First-principles data

According to HSE, CaAl2S4 (space group I422) (uniaxially strained by +1.6% along [100], zero transverse strain) has a calculated minimum direct band gap of 4.794 eV. When CaAl2S4 (Fddd) is measured, the optical gap is 4.83 eV (at 13 K, by optical absorption, on a single crystal). At the GW (G0W0@r2SCAN) level, Sr3Sb2O8 (space group R-3m) shows a calculated minimum direct band gap of 5.100 eV. At the GLLB-SC level, BaO (space group P6_3mc) shows a calculated minimum direct band gap of 5.570 eV. In the lab, BaO (NaCl type, Fm-3m) shows a smallest direct gap of 3.98 eV (single crystal, 2 K, direct gap at X point). At the mTASK level, CTe2 (space group Cmce) shows a calculated minimum direct band gap of 1.964 eV. At the HSE06+D3 level, C4H5BrClN3 (space group P-1) (biaxial ε∥ = +1.5%, (001) plane) shows a calculated minimum direct band gap of 3.591 eV, a hole conductivity effective mass (directional harmonic mean) of 2.001 mₑ, a total energy per atom referenced to zero strain of 0.012 meV/atom and a mean in-plane stress (negative in compression) of 0.180 GPa. At the HSE level, Al2Te3 (space group Imm2) shows a calculated minimum direct band gap of 1.792 eV and a hole conductivity effective mass (directional harmonic mean) of 0.670 mₑ. As measured, Al2Te3 (hexagonal, P63mc) has a band gap of 2.3 eV. At the HSE level, Mg8SSe7 (space group P3m1) (biaxial ε∥ = -1.5%, (0001) plane) shows a calculated minimum direct band gap of 3.707 eV, a hole conductivity effective mass (directional harmonic mean) of 0.766 mₑ, a total energy per atom referenced to zero strain of 3.162 meV/atom and a mean in-plane stress (negative in compression) of -1.338 GPa. At the M05 level, BeMg3S2Se2 (space group R3m) shows a calculated minimum direct band gap of 4.881 eV.